DFT results

As measured, CuInO2 (R-3m) has a volume of 13.60 Å³/atom (diffraction).
Task: estimate the revPBE result for 3R-CuInO₂.
Answer: volume 15 Å³ per atom

Task: estimate the PET-MAD-S 1.6 (machine-learned potential) result for ordered Ge₀.₅Si₀.₅O₂ (space group Cmmm, #65) (uniaxial ε_[010] = +3%, ε⊥ = 0).
Answer: energy relative to the unstrained cell 11.98 meV/atom and uniaxial stress, positive in tension 14.14 GPa

Task: estimate the DFT (PBEsol) result for HfZr3Cr2N6 (space group P-3m1).
Answer: density 8.062 g/cm³, mean distance to the nearest neighbour 2.189 Å, lattice constant a 3.065 Å, lattice constant c 16.21 Å and mean distance from the Cr site to its 6 nearest neighbours 2.123 Å

Task: estimate the DFT (PBEsol) result for Li2TaNbO6 (space group R3) (+2% biaxial strain in the (0001) plane, other dimensions held).
Answer: electron effective mass 1.21 electron masses

Task: estimate the CHGNet 0.3.0 (machine-learned potential) result for Ru₂Cu₃ (space group R3̄m, #166) (under biaxial strain of -0.5% in the (0001) plane).
Answer: energy relative to the unstrained cell 0.465 meV/atom and mean in-plane stress, positive in tension -1.152 GPa

Q: What does PBE+D3(BJ) give for HfZrS₂Se₂ (space group P3̄m1, #164) (uniaxial ε_[11̄00] = +3%, ε⊥ = 0)?
A: The lowest optical phonon at the zone centre (negative if imaginary) is 26.58 cm⁻¹.

Q: What does MACE-MPA-0 (machine-learned potential) give for Fe₃PtNi₈ (space group C2/m, #12)?
A: The lowest optical phonon at the zone centre (negative if imaginary) is 102.4 cm⁻¹.

Experimentally, BP (F-43m) has a shear modulus of 136 GPa, a Young's modulus of 324 GPa, a Poisson's ratio of 0.19 and a Knoop hardness of 3600 kgf/mm².
Q: What does r2SCAN+rVV10 give for wurtzite BP (space group P6₃mc, #186)?
A: The shear modulus (Hill average) is 176.0 GPa, the Young's modulus (Hill average) is 394.0 GPa, the energy relative to the P-6m2 structure is -410.0 meV/atom, the Poisson's ratio (Hill average) is 0.119 and the Vickers hardness (empirical estimate) is 26.58 GPa.